First-principles data

## CdI2-type HfS2
LDA results
lowest q = 0 optical phonon frequency ν_opt (minus sign if imaginary): 153.3 cm-1

## rutile (TiO2), +2.25% biaxial strain in the (001) plane
PBE0 results
computed band gap: 4.06 eV
observed: unstrained TiO2 (rutile, P42/mnm): band gap 3.0 eV (direct)

## CuAu-ordered Ga2PAs, +0.5% uniaxial strain along [001]
GGA-PBEsol results
lattice parameter along the a axis: 3.917 Å
unit-cell parameter c: 5.573 Å
density ρ: 4.765 g/cm³
mean NN distance: 2.389 Å
shortest Ga–X distance (X in the first shell): 2.374 Å
distance from gallium to the furthest atom in its first coordination sphere: 2.433 Å

## ZrTaCoSi2 (I-4m2), -2% biaxial strain in the (001) plane
GGA-PBEsol results
density of states within about 0.2 eV of the Fermi energy: 0.748 states/eV per atom
spin polarization near the Fermi level: 3.42 %
largest on-site spin moment: 1.075 Bohr magnetons

## Bi2Te3, ultrathin sheet, +0.5% biaxial strain in its plane
GGA-PBE results
ionization potential: 5.46 eV

## IrSi2 (Fm-3m), -2.4% uniaxial strain along [001]
PET-OMAD-S (machine-learned potential) results
remark: without LO-TO splitting
highest phonon wavenumber at q = 0 (without LO–TO splitting): 319 cm-1

## Mg2TiSiO6 (R3)
HSE results
computed min. direct gap: 5.255 eV

## Lu2YSc3O9 (P3m1, no. 156), +1.5% biaxial strain in the (0001) plane
PET-MAD-S 1.6 (machine-learned potential) results
volume: 12.1 Å³/atom

## Cu2GaBS4 (I-4, no. 82)
PET-MAD-S 1.6 (machine-learned potential) results
E_f: -0.60 eV per atom

## TiSiC2 (P3m1, no. 156)
MACE-MPA-0 (machine-learned potential) results
E_f: -0.12 eV per atom

## CdZnTe2 (R3m, no. 160), -2% biaxial strain in the (0001) plane
GGA-PBE results
remark: without LO-TO splitting
highest phonon wavenumber at q = 0 (without LO–TO splitting): 166 cm-1

## AgAlSSe (R3m), +3% biaxial strain in the (0001) plane, other dimensions held
GGA-PBE results
mean NN distance: 2.368 Å
shortest S–X distance (X in the first shell): 2.182 Å
distance from sulfur to the furthest atom in its first coordination sphere: 2.182 Å

## LaYAl2O6 (P-3m1, no. 164)
revPBE results
computed min. direct gap: 3.686 eV

## NaAuB2Te4 (I422, no. 97)
GGA-PBEsol results
computed band gap: 0.00 eV

## In2GaAlN4 (P21), +4.5% shear strain between [100] and [010]
GFN1-xTB (tight binding) results
lowest q = 0 optical phonon frequency ν_opt (minus sign if imaginary): 69.04 cm-1

## fcc Ti
revPBE results
volume: 17.7 Å³/atom
observed: Ti (P63/mmc): volume 17.66 Å³/atom (diffraction)

## CuAlO2 (P3m1, no. 156), on the lattice of CuGaO2
GGA-PBE results
computed band gap: 0.00 eV

## InGa2As2Sb (I-4m2), +3.6% shear strain between [110] and [001]
PET-OMat-S (machine-learned potential) results
E(ε) − E(0): 4.136 meV per atom
shear component of the stress tensor: 1.337 GPa

## 2H-WSe2 (P63/mmc)
LDA results
volume: 19.5 Å³/atom
observed: volume 20.26 Å³/atom (diffraction)

## Ba2FeNbO6 (P4/mmm), -0.75% biaxial strain in the (001) plane
GGA-PBE results
density of states within about 0.2 eV of the Fermi energy: 0.239 states/eV per atom
spin polarization near the Fermi level: -44.81 %
largest on-site spin moment: 3.457 Bohr magnetons

## Li2TaNbO6 (C2, no. 5)
LDA results
shortest Nb–X distance (X in the first shell): 1.938 Å
distance from niobium to the furthest atom in its first coordination sphere: 2.011 Å

## HfNb2N3 (P-3m1, no. 164), at 5 GPa
optB88-vdW results
density of states within about 0.2 eV of the Fermi energy: 0.427 states/eV per atom

## Zn2SO4 (P2/c, no. 13), +1.5% biaxial strain in the (001) plane
MACE-MPA-0+D3(BJ) (machine-learned potential) results
volume: 14.6 Å³/atom

## Zn8S5Se3 (P3m1, no. 156), +1% biaxial strain in the (0001) plane
Stillinger-Weber (force field) results
volume: 21.2 Å³/atom